First-principles data

AlSe3TeTlZn [P1] by PBEsol (remark: without LO-TO splitting) → highest zone-center phonon frequency 346 cm⁻¹
Cl6RbRe [R-3], keeping the CsReCl6 lattice by PBEsol (remark: without LO-TO splitting) → highest zone-center phonon frequency 371 cm⁻¹
Mg3Pd4Zr [P4/mmm] by PBEsol (remark: without LO-TO splitting) → highest zone-center phonon frequency 293 cm⁻¹
Mo4Ta2W3 [P-3m1] by MACE-MPA-0 (machine-learned potential) (remark: without LO-TO splitting) → highest zone-center phonon frequency 242 cm⁻¹
AlAs4Ga2In [Pmm2], ε_biax = +1.6% in the (100) plane by r2SCAN (remark: without LO-TO splitting) → highest zone-center phonon frequency 365 cm⁻¹
HgSeTe2Zn2 [Imm2], ε_[010] = -0.5%, uniaxial by HSE06 (remark: without LO-TO splitting) → highest zone-center phonon frequency 196 cm⁻¹
K2MgSiS4 [I-42m] by PET-OMAD-S (machine-learned potential) (remark: without LO-TO splitting) → highest zone-center phonon frequency 501 cm⁻¹
LuTaS4 [C2/c] by PET-MAD-S 1.6 (machine-learned potential) (remark: without LO-TO splitting) → highest zone-center phonon frequency 443 cm⁻¹
D022-Mn3Ga [I4/mmm], +2% uniaxial strain along [001], other dimensions held by PET-OMat-S (machine-learned potential) (remark: without LO-TO splitting) → highest zone-center phonon frequency 252 cm⁻¹
PtRh2Zn [Cmmm] by PBEsol (remark: without LO-TO splitting) → highest zone-center phonon frequency 247 cm⁻¹
Ni5Ta [Cmmm], ε_biax = -1.5% in the (001) plane by EAM (force field) (remark: without LO-TO splitting) → highest zone-center phonon frequency 305 cm⁻¹
chalcopyrite zinc tin nitride [I-42d] by HSE06 (remark: without LO-TO splitting) → highest zone-center phonon frequency 687 cm⁻¹
ZnBiTe [Pmn21] by PBEsol (remark: without LO-TO splitting) → highest zone-center phonon frequency 148 cm⁻¹
CrB-type YSi [Cmcm], +3% biaxial strain in the (100) plane, other dimensions held by PBEsol (remark: without LO-TO splitting) → highest zone-center phonon frequency 303 cm⁻¹
Si3Sn [R-3m], ε_biax = +3% in the (0001) plane by CHGNet 0.3.0 (machine-learned potential) (remark: without LO-TO splitting) → highest zone-center phonon frequency 403 cm⁻¹
MoV3 [Fm-3m] by LDA (remark: without LO-TO splitting) → highest zone-center phonon frequency 293 cm⁻¹
CdHg3O4 [Pm], ε_biax = +2% in the (010) plane by HSE06+D3(BJ) (remark: without LO-TO splitting) → highest zone-center phonon frequency 604 cm⁻¹
F4O4P3Sb [P1], keeping the AsP3O4F4 lattice by r²SCAN+D3(BJ) (remark: without LO-TO splitting) → highest zone-center phonon frequency 953 cm⁻¹
Ba4As2ClBr [P2/m] by PBEsol (remark: without LO-TO splitting) → highest zone-center phonon frequency 151 cm⁻¹
InIrS [Pmn21] by MACE-MPA-0 (machine-learned potential) (remark: doubtful: it relaxed to a cell whose proportions differ from the given one's by over 8%; without LO-TO splitting) → highest zone-center phonon frequency 316 cm⁻¹
Bi2GeTe4 [R3m] by LDA (remark: without LO-TO splitting) → highest zone-center phonon frequency 177 cm⁻¹ [measured: Bi2GeTe4 (R-3m): highest zone-centre phonon = 152 cm⁻¹ (single crystal, 300 K, Raman scattering)]
HgTe (mercuric telluride) [P42/mnm], ε_biax = +0.5% in the (001) plane by r2SCAN (remark: without LO-TO splitting) → highest zone-center phonon frequency 134 cm⁻¹ [measured: HgTe (zinc blende, F-43m): highest zone-centre phonon = 116 cm⁻¹ (film, 1.5 K, resonant Raman scattering)]
RhPtGe [F-43m] by LDA (remark: without LO-TO splitting) → highest zone-center phonon frequency 261 cm⁻¹
GaGeIr [F-43m], keeping the CoGaGe lattice by PBEsol (remark: without LO-TO splitting) → highest zone-center phonon frequency 247 cm⁻¹
AlSb (aluminium antimonide) [P42/mnm] by sX-LDA (remark: without LO-TO splitting) → highest zone-center phonon frequency 344 cm⁻¹ [measured: AlSb (F-43m): highest zone-centre phonon = 319 cm⁻¹ (infrared reststrahlen reflectivity)]
Sr2GeSiN4 [I-4] by PBEsol (remark: without LO-TO splitting) → highest zone-center phonon frequency 835 cm⁻¹
Br5CdClRbY [P1], ε_[001] = -1%, uniaxial by PBEsol (remark: without LO-TO splitting) → highest zone-center phonon frequency 248 cm⁻¹
InTiZr [P63/mmc] by PET-OMat-S (machine-learned potential) (remark: without LO-TO splitting) → highest zone-center phonon frequency 225 cm⁻¹
CN4Nb2Ta3 [P3m1] by PBEsol (remark: without LO-TO splitting) → highest zone-center phonon frequency 687 cm⁻¹
LiSTl [P3m1], applied [0001]–[1-100] shear of +2.25% by PBEsol (remark: without LO-TO splitting) → highest zone-center phonon frequency 374 cm⁻¹
CdMg2Te4Zn [R3m] by SevenNet-l3i5 (machine-learned potential) (remark: without LO-TO splitting) → highest zone-center phonon frequency 246 cm⁻¹
Li2MgPbSe4 [I-4] by SevenNet-l3i5 (machine-learned potential) (remark: without LO-TO splitting) → highest zone-center phonon frequency 317 cm⁻¹